DFT results

LDA+SOC run on CGeSi₂ in P6₃mc, No. 186 finished: density of states within about 0.2 eV of the Fermi level = 0.175 states/eV per atom
r²SCAN run on IrCu8 in I4/mmm, +1.5% uniaxial strain along [110], other dimensions held finished: density of states within about 0.2 eV of the Fermi level = 0.440 states/eV per atom, energy relative to the unstrained cell = 1.836 meV/atom, uniaxial stress, positive in tension = 3.151 GPa
LDA run on AsIn₃P₂ in P3̄m1, No. 164 finished: density of states within about 0.2 eV of the Fermi level = 0.495 states/eV per atom
r²SCAN run on Ge₂LaRu₂ in I4/mmm, No. 139 finished: density of states within about 0.2 eV of the Fermi level = 0.409 states/eV per atom, Drude plasma energy (mean over directions) = 4.003 eV, Drude plasma energy (in the basal plane) = 3.185 eV, Drude plasma energy (along c) = 5.272 eV, resistivity times mean free path, ρλ (mean over directions) = 17.61 10⁻¹⁶ Ω m², resistivity times mean free path, ρλ (in the basal plane) = 26.72 10⁻¹⁶ Ω m²
PBEsol+SOC run on CoIrMnSi in F4̄3m, No. 216, at 12 gigapascals finished: density of states within about 0.2 eV of the Fermi level = 0.298 states/eV per atom, largest spin moment on one atom = 3.206 μB, largest orbital moment on one atom, in size = 0.052 μB
BEEF-vdW run on CdPt₃ in P4/mmm, No. 123 finished: density of states within about 0.2 eV of the Fermi level = 1.221 states/eV per atom, mean Fermi velocity = 3.258 10⁵ m/s, shear modulus (Hill average) = 51.61 GPa, Young's modulus (Hill average) = 140.4 GPa, elastic constant C11 = 247.7 GPa, elastic constant C12 = 102.9 GPa
optB88-vdW run on L10 AuCu in P4/mmm finished: density of states within about 0.2 eV of the Fermi level = 0.298 states/eV per atom
PBEsol run on CuAl2-type AgIn₂, at 1 gigapascals finished: density of states within about 0.2 eV of the Fermi level = 0.387 states/eV per atom
r²SCAN+SOC run on AsBiLu₂ in R3̄m, No. 166, (0001) biaxial strain, ε = -1.2% finished: density of states within about 0.2 eV of the Fermi level = 0.168 states/eV per atom, mean Fermi velocity = 6.937 10⁵ m/s, energy relative to the unstrained cell = 3.034 meV/atom, mean in-plane stress, positive in tension = -1.563 GPa
r²SCAN+D3(BJ) run on SSe₃TiZr in P3m1, No. 156 finished: density of states within about 0.2 eV of the Fermi level = 0.325 states/eV per atom
PBEsol run on PtCu3 in Pm-3m, +3% uniaxial strain along [110] finished: density of states within about 0.2 eV of the Fermi level = 0.472 states/eV per atom, mean Fermi velocity = 5.636 10⁵ m/s, energy relative to the unstrained cell = 5.269 meV/atom, uniaxial stress, positive in tension = 4.361 GPa
MS-B86bl run on AgCaNiSi₂ in I4̄m2, No. 119 finished: density of states within about 0.2 eV of the Fermi level = 0.513 states/eV per atom
r²SCAN+SOC run on AgSbSn in Amm2, No. 38 finished: density of states within about 0.2 eV of the Fermi level = 0.374 states/eV per atom, mean Fermi velocity = 9.587 10⁵ m/s
r²SCAN run on Ga₃Hf₂Ni in R3̄m, No. 166 finished: density of states within about 0.2 eV of the Fermi level = 0.670 states/eV per atom
HISS run on IrNiSi₂Zr in I4̄m2, No. 119, lattice fixed to that of ZrCoNiSi₂ finished: density of states within about 0.2 eV of the Fermi level = 0.394 states/eV per atom
PBEsol run on CaPdAuGa in R3m (remark: doubtful: two programs disagree under PBEsol) finished: density of states within about 0.2 eV of the Fermi level = 0.445 states/eV per atom, mean Fermi velocity = 7.462 10⁵ m/s, Drude plasma energy (mean over directions) = 6.378 eV, Drude plasma energy (in the basal plane) = 7.251 eV, Drude plasma energy (along c) = 4.109 eV, resistivity times mean free path, ρλ (mean over directions) = 10.58 10⁻¹⁶ Ω m²
WC run on yttrium dicarbide (YC₂) in P6/mmm, No. 191, lattice fixed to that of YB₂ finished: density of states within about 0.2 eV of the Fermi level = 0.451 states/eV per atom, mean Fermi velocity = 6.621 10⁵ m/s
HSE06 run on CoMn₃ in Pm3̄m, No. 221 (remark: doubtful: a missing or small moment may come from starting with too little spin, or none) finished: density of states within about 0.2 eV of the Fermi level = 0.627 states/eV per atom
AM05 run on N₃ScTi₂ in P3̄m1, No. 164, lattice fixed to that of ScHf₂N₃ finished: density of states within about 0.2 eV of the Fermi level = 0.377 states/eV per atom
HSE06 run on Ti2ZnGa3 in R-3m finished: density of states within about 0.2 eV of the Fermi level = 0.429 states/eV per atom
PBEsol run on CRu₃Ti in Pm3̄m, No. 221, lattice fixed to that of ZrRu₃C finished: density of states within about 0.2 eV of the Fermi level = 0.295 states/eV per atom, Drude plasma energy (mean over directions) = 3.893 eV, resistivity times mean free path, ρλ (mean over directions) = 16.95 10⁻¹⁶ Ω m²
PBEsol run on AsSc₂Te in P6₃/mmc, No. 194, (0001) biaxial strain, ε = -1% finished: density of states within about 0.2 eV of the Fermi level = 0.508 states/eV per atom, energy relative to the unstrained cell = 1.789 meV/atom, mean in-plane stress, positive in tension = -1.369 GPa
vdW-DF3-opt2 run on Ag₃Zn in I4/mmm, No. 139 finished: density of states within about 0.2 eV of the Fermi level = 0.275 states/eV per atom, mean Fermi velocity = 13.24 10⁵ m/s
r²SCAN run on L12 Pt₃Zr in Pm3̄m, No. 221 finished: density of states within about 0.2 eV of the Fermi level = 0.158 states/eV per atom, mean Fermi velocity = 3.885 10⁵ m/s, Drude plasma energy (mean over directions) = 2.316 eV, resistivity times mean free path, ρλ (mean over directions) = 61.71 10⁻¹⁶ Ω m²
MGGAC run on CrRh₄ in I4/m, No. 87 finished: density of states within about 0.2 eV of the Fermi level = 0.952 states/eV per atom, spin polarisation near the Fermi level = 24.12 %, largest spin moment on one atom = 3.062 μB
r²SCAN run on Al₅Cu₄Ru in P4/mmm, No. 123 finished: density of states within about 0.2 eV of the Fermi level = 0.187 states/eV per atom
PBEsol run on MgOSc₃ in Pm3̄m, No. 221, [110], [001] shear strain component = +4.5% finished: density of states within about 0.2 eV of the Fermi level = 0.576 states/eV per atom, energy relative to the unstrained cell = 8.493 meV/atom, shear stress = 3.424 GPa
r²SCAN run on Cu2In in Cmcm, +1% biaxial strain in the (001) plane finished: density of states within about 0.2 eV of the Fermi level = 0.268 states/eV per atom, energy relative to the unstrained cell = 0.777 meV/atom, mean in-plane stress, positive in tension = 0.895 GPa
r²SCAN run on rutile iridium(IV) oxide, [110] axis strained by +2%, remaining dimensions unchanged finished: density of states within about 0.2 eV of the Fermi level = 0.495 states/eV per atom, Drude plasma energy (mean over directions) = 3.774 eV, resistivity times mean free path, ρλ (mean over directions) = 12.42 10⁻¹⁶ Ω m², energy relative to the unstrained cell = 6.746 meV/atom, uniaxial stress, positive in tension = 9.859 GPa
OFR2 run on body-centered cubic molybdenum, (111) biaxial strain, ε = +0.8% finished: density of states within about 0.2 eV of the Fermi level = 0.608 states/eV per atom, mean Fermi velocity = 7.961 10⁵ m/s, Drude plasma energy (mean over directions) = 8.584 eV, Drude plasma energy (in the basal plane) = 8.592 eV, Drude plasma energy (along c) = 8.568 eV, resistivity times mean free path, ρλ (mean over directions) = 6.074 10⁻¹⁶ Ω m² [measured: Mo (Im-3m): product of resistivity and mean free path = 6.2 10⁻¹⁶ Ω m² (film, 295 K, by Fuchs' model, Fuchs-Sondheimer fit of resistivity against thickness); unstrained Mo (Im-3m): plasma energy = 7.5 eV, plasma energy = 5.78 eV (from infrared Drude fit, optical)]
BEEF-vdW run on AgMgZn₂ in I4/mmm, No. 139 finished: density of states within about 0.2 eV of the Fermi level = 0.325 states/eV per atom, mean Fermi velocity = 10.25 10⁵ m/s
LDA run on FePt₂ in Immm, No. 71 finished: density of states within about 0.2 eV of the Fermi level = 0.979 states/eV per atom, mean Fermi velocity = 3.609 10⁵ m/s, spin polarisation near the Fermi level = 2.72 %, largest spin moment on one atom = 2.886 μB